Calculated properties

C6H6I2N2O (P-1) by r2SCAN+rVV10 => V/N 13.0 Å³/atom; vs observed: volume 13.46 Å³/atom (293 K, diffraction)